Simulation summary

Calculations on Ag1 Au2 In2 Ni1 (C2) (+3% (010) biaxial strain, out-of-plane dimension fixed) with r²SCAN+SOC yield an electronic density of states near the Fermi level (within about 0.2 eV) of 0.425 states/eV per atom.

Measurements on Mg0.25Zn0.75Te (alloy, F-43m) find a band gap of 2.4 eV (UV-vis-NIR transmittance). Calculations on ordered Mg0.25Zn0.75Te (Pmm2) with DD-PBE0 yield a calculated direct band gap of 2.282 eV.

Calculations on Ba1 C4 N4 Pb1 S4 (C2) with HSE06 (remark: without LO-TO splitting) yield a highest-frequency Γ mode without LO–TO splitting of 2146 cm-1.

With MACE-MPA-0 (machine-learned potential), we obtain for Al1 In3 N3 Sb1 (R3m) (remark: doubtful: the cell is unstable against strain in DFT) a bulk modulus B0 of 54 GPa.